{"formula": "Hf2WAu", "sg": "P4/mmm", "xc": "GGA-PBEsol", "remark": "without LO-TO splitting", "maximum zone-center phonon frequency (no LO-TO splitting) [cm-1]": 165}
{"formula": "VS2", "sg": "R3m", "case": "-3.6% uniaxial strain along [1-100]", "xc": "HSE06+D3(BJ)", "remark": "without LO-TO splitting", "maximum zone-center phonon frequency (no LO-TO splitting) [cm-1]": 493, "lab value": "unstrained VS2 (P-3m1): highest zone-centre phonon = 390 cm⁻¹ (powder, 5 K, far-infrared absorption in a CsI pellet)"}